When 2H-SSeW is calculated with HSE, the theoretical Eg is 1.4 eV. Measurements on SSeW (P3m1) find an optical gap of 1.9 eV (film, 1 layer, 0 K, photoluminescence).
When tetragonal KN2Ta (I-42d) (temperature: 300, bands: hse06, carriers: holes, doping: 19) is calculated with strained cells' levels (r2SCAN, without spin-orbit coupling), the hole deformation potential is 3.1 eV.